Compound, Space group, Case, Method, Remark, Result, lab value
hexagonal TiPtGe, P-6m2, -, GGA-PBEsol, -, cell volume per atom 15.1 Å^3/atom, -
orthorhombic Ba6SrMg2Ca3, Imm2, -, HSE, -, ΔEf 0.05 eV per atom, -
BaScGa, P4/nmm, -, HSE, -, N(E) within ~0.2 eV of EF 0.251 states/eV per atom; Hill shear modulus 21.17 GPa; Young's modulus (Voigt–Reuss–Hill average) 52.69 GPa; second-order elastic constant C11 77.17 GPa; second-order elastic constant C12 5.03 GPa; second-order elastic constant C13 23.46 GPa, -
pyrite-type PtP2, Pa-3, -, GGA-PBEsol, -, B0 197 GPa, -
orthorhombic In4AsP2Te, Cmmm, -, GGA-PBEsol, -, theoretical energy gap 0.00 eV, -
LuCoIrGe2, I-4m2, -, r2SCAN+SOC, -, cell volume per atom 16.2 Å^3/atom, -
rhombohedral In2Al5As6Bi, R3m, -, TASK, -, N(E) within ~0.4 eV of EF 0.069 states/eV per atom, -
ZrRu2Si, Fm-3m, at 1.5 GPa, LC-ωPBE, -, theoretical energy gap 5.19 eV, -
tetragonal Rh4NiAu, P4/mmm, -, HISS, -, N(E) within ~0.2 eV of EF 0.830 states/eV per atom, -
cubic CaHgNi4, F-43m, -, HSEsol, -, theoretical energy gap 0.00 eV, -
orthorhombic TaMo3, Immm, "+1.5% shear, axes [010] and [001]", MACE-MPA-0 (machine-learned potential), without LO-TO splitting, highest-frequency Γ mode without LO–TO splitting 241 1/cm, -
rhombohedral YScAsTe, R3m, -, vdW-DF-C09, -, N(E) within ~0.2 eV of EF 0.531 states/eV per atom; Fermi-surface average of vF 3.583 10⁵ m/s, -
K2HgSnSe4, I-42m, "+3% biaxial strain in the (001) plane, other dimensions held", SG4, -, strain energy Es 6.550 meV per atom; average of the two in-plane principal stresses (tension taken as positive) 1.206 GPa, -
hexagonal ZnS, P63mc, 5 GPa, PBEsol+D3(BJ), -, "theoretical direct gap Eg,dir 2.257 eV", "ZnS (zincblende, F-43m) at ambient pressure: band gap 3.68 eV (300 K)"
monoclinic HgGa2PbBr4, C2/m, -, GW (G0W0 from r2SCAN), -, theoretical energy gap 2.23 eV, -
monoclinic NaSbS2, C2/c, -, DFT-LDA, -, ΔEf -0.79 eV per atom, -
rhombohedral Ba2SrCaBi2Br2, R3m, -, r2SCAN+D4, -, static dielectric constant 10.5, -
tetragonal Fr3ScF6, I4/m, -, r2SCAN+SOC, -, ΔEf -3.50 eV per atom, -
Cd4ZnSeTe4, I-4m2, -, GGA-PBEsol, -, lowest optical phonon frequency at Γ (imaginary shown as negative) 29.28 1/cm, -
MgMnC2O6, R-3, -, M08-SO, -, largest atomic spin magnetic moment 4.598 μ_B, -
hexagonal Na3Sb, P63/mmc, -, r²SCAN, -, cell volume per atom 29.0 Å^3/atom, volume 29.48 Å³/atom (diffraction)
FeCuB2, Imm2, -, GGA-PBEsol, -, ΔEf 0.16 eV per atom, -
Ga2SeS2, Imm2, -, HSE, -, theoretical energy gap 1.69 eV, -
L12 Pd3Sn, Pm-3m, -, vdW-DF2, -, cell volume per atom 18.3 Å^3/atom, volume 15.61 Å³/atom (diffraction)